* CsCl-type CsI in Pm3̄m, (110)-oriented surface, t_film = 6.6 Å: HSE06@PBE ionization potential (IP) 5.68 eV; vs expt.: CsI (Pm-3m): ionisation energy = 6.4 eV (photoemission threshold)
* VN in F4̄3m: DFT (LDA) volume 10.3 A^3/atom; vs expt.: VN (Fm-3m): volume = 8.82 Å³/atom (293 K, diffraction)
* LiCrO₂ in C2/m, neutral missing oxygen atom, 32-atom host supercell: DFT-PBE average displacement of first-nearest-neighbor atoms away from the defect site 0.039 Å, maximum host-atom displacement 0.133 Å
* BaZrO₃ in I4/mcm: TPSS calculated largest gap near EF 3.317 eV, calculated gap between the highest occupied and lowest unoccupied levels 3.317 eV; vs expt.: BaZrO3 (perovskite, Pm-3m): band gap = 5.0 eV (powder, optical spectroscopy)